Calculated properties

With r²SCAN-L, we obtain for VTa₂B₂ (P4/mbm) a cell volume per atom of 11.7 Å3/atom. Calculations on HfZrN₂Se (C2/m) with GW (G₀W₀@r²SCAN) yield a calculated bandgap energy of 1.14 eV. With PBEsol+SOC, we obtain for PtIr2Cu3 (P-6m2) a mean density of states in a window of roughly ±0.2 eV centred on E_F of 1.005 states/eV per atom. With r²SCAN, we obtain for ordered Hg₀.₂₅Zn₀.₇₅Se₀.₅Te₀.₅ (R3m) (+2% uniaxial strain along [1-100]) (remark: without LO-TO splitting) a highest phonon wavenumber at q = 0 (without LO–TO splitting) of 219 1/cm. With LAK, we obtain for SrCu₂P₄ (I4/mmm) a mean density of states in a window of roughly ±0.2 eV centred on E_F of 0.282 states/eV per atom. With r²SCAN, we obtain for Ga₃Sb₃Te₄Se₂ (P1̄) (on the lattice of Ga3Bi3Te4Se2) a wavenumber of the lowest-lying optical phonon at the Brillouin zone centre (negative if imaginary) of -71.08 1/cm. With PBEsol, we obtain for rocksalt CaO (Fm3̄m) (-3% biaxial strain in the (111) plane) a cell volume per atom of 13.0 Å3/atom. When unstrained CaO (Fm-3m) is measured, the volume is 13.94 Å³/atom (298 K, diffraction). Calculations on K₂InBiI₆ (R3̄) with r²SCAN yield a ρ_calc of 4.059 g cm⁻³, a mean nearest-neighbor separation of 3.221 Å, a lattice constant a of 8.754 Å, a c-axis lattice parameter of 21.51 Å and a K-site bond length averaged over the 9 nearest neighbours of 4.057 Å. Calculations on SnPtGe (F4̄3m) with PBEsol yield a ΔE_f of -0.39 eV/atom. Calculations on TiRuSi (P6̄2m) with PBEsol yield a mean density of states in a window of roughly ±0.2 eV centred on E_F of 0.648 states/eV per atom. Calculations on wurtzite BP (+1.6% uniaxial strain along [0001]) with HSE06 yield a calculated smallest valence-to-conduction band gap at the same k-point of 3.764 eV. In the lab, BP (F-43m) shows a smallest direct gap of 4.25 eV (film, photo- and electroreflectance). Calculations on Ti₄MoV₃C₄ (R3m) with PET-OMAD-S (machine-learned potential) (remark: doubtful: the cell is unstable against strain in DFT) yield a C44 of 27.86 GPa, a Poisson's ratio ν_H in the Hill approximation of 0.416, a polycrystalline longitudinal sound velocity of 6.078 km s⁻¹, a v_t (polycrystal) of 2.308 km s⁻¹ and an elastic Debye temperature θ_D of 341.1 K. Calculations on ordered Mg₀.₂₅Zn₀.₇₅S₀.₅Te₀.₅ (Pm) with PET-OMAD-S (machine-learned potential) yield a shear modulus (VRH average) of 22.27 GPa, a Young's modulus (Voigt–Reuss–Hill average) of 58.70 GPa, a Poisson's ratio ν_H in the Hill approximation of 0.318, a polycrystalline longitudinal sound velocity of 4.248 km s⁻¹, a v_t (polycrystal) of 2.194 km s⁻¹ and an elastic Debye temperature θ_D of 252.8 K. Calculations on Na₄AuBr₃ (Cmmm) with vdW-DF-cx yield a calculated bandgap energy of 2.55 eV. With r²SCAN, we obtain for K₂ThCu₂S₄ (C2/m) (+1.5% biaxial strain in the (100) plane) an energy difference ΔE with respect to the unstrained lattice of 2.647 meV per atom and an average in-plane stress (tensile positive) of 1.175 GPa. Calculations on Bi2SiO5 (Cmc21) with PBEsol yield a lattice constant a of 15.17 Å, a b lattice parameter of 5.481 Å, a c-axis lattice parameter of 5.327 Å, a ρ_calc of 7.888 g cm⁻³, a mean nearest-neighbor separation of 1.904 Å and an average bond length from Bi to its 6 closest atoms of 2.369 Å. Measurements on it find a = 15.19, c = 5.314 Å (on the paper's own axes). Calculations on Li₂AuIn (F4̄3m) with r²SCAN yield a cell volume per atom of 17.0 Å3/atom. Experiment gives Li2AuIn (F-43m) a volume of 16.90 Å³/atom (diffraction). Calculations on AuBS₂ (P2₁) with HSE06 yield a calculated smallest valence-to-conduction band gap at the same k-point of 1.592 eV. Calculations on AgCuAsO4 (I-4) with r²SCAN (remark: without LO-TO splitting) yield a highest phonon wavenumber at q = 0 (without LO–TO splitting) of 790 1/cm. With LDA, we obtain for SrZrAu₂ (P4/mmm) a mean density of states in a window of roughly ±0.2 eV centred on E_F of 0.918 states/eV per atom and a ⟨v_F⟩ of 3.465 10⁵ m/s. With HSE06, we obtain for LuInC₃N₆ (R3c) a harmonic mean of the directional hole effective masses of 1.306 m_0, a shear modulus (VRH average) of 29.15 GPa, a Young's modulus (Voigt–Reuss–Hill average) of 78.25 GPa, a maximum zone-centre phonon frequency ω_max of the modelled cell of 2302 1/cm, an enthalpy of mixing ΔH_mix from the R3̄c end members Lu₂C₃N₆ and In₂C₃N₆ of 7.650 meV per atom and a Poisson's ratio ν_H in the Hill approximation of 0.342. With GW (G₀W₀@r²SCAN), we obtain for ordered Cd₀.₂₅Zn₀.₇₅Se (R3m) (-1.2% biaxial strain in the (11-20) plane) a calculated bandgap energy of 2.02 eV. As measured, Cd0.25Zn0.75Se (alloy, F-43m) has a band gap of 2.46 eV (film, 15 K, photoluminescence). With rVV10, we obtain for Zr₃S₅Te (P3m1) (at 3 GPa) a mean density of states in a window of roughly ±0.2 eV centred on E_F of 0.237 states/eV per atom. Calculations on K2Na2ThS4 (C2/m) with r²SCAN+D4+SOC yield a ΔE_f of -1.75 eV/atom.